Calculated properties

Compound, Symmetry, System, experiment, Method, Compression modulus [GPa]
ordered In₀.₅Ga₀.₅Bi, Pmm2, on the lattice of InGaSb2, -, GGA-PBEsol, 65
Mn6ZnSiN2, P4/mmm, -, -, MACE-MPA-0 (machine-learned potential), 145
V₂CTe, P6₃/mmc, -, -, HSE12s, 161
ZrSnSe₂Te₂, P2/m, on the lattice of TiSnSe2Te2, -, rVV10, 48
CaTiIrAl, P-42m, -, -, PET-OMAD-S (machine-learned potential), 117
Ir₃Au, R3̄m, -, -, PET-OMat-S (machine-learned potential), 257
PdAg, P2₁/m, -, -, GGA-PBEsol, 156
antifluorite Mg₂Ge, Fm3̄m, -, "bulk modulus = 54.6 GPa (single crystal, from measured single-crystal elastic constants)", PET-OMat-S (machine-learned potential), 51
HfTiGe, P6̄2m, -, -, PET-MAD-S 1.6 (machine-learned potential), 120
Ti₂PdSb₃, P4̄m2, -, -, r²SCAN, 108
ZrIrCuIn, F4̄3m, -, -, r²SCAN, 166
ordered Zr₀.₂₅Ti₀.₇₅Se₂, R3̄m, -, -, r2SCAN+D3(BJ), 36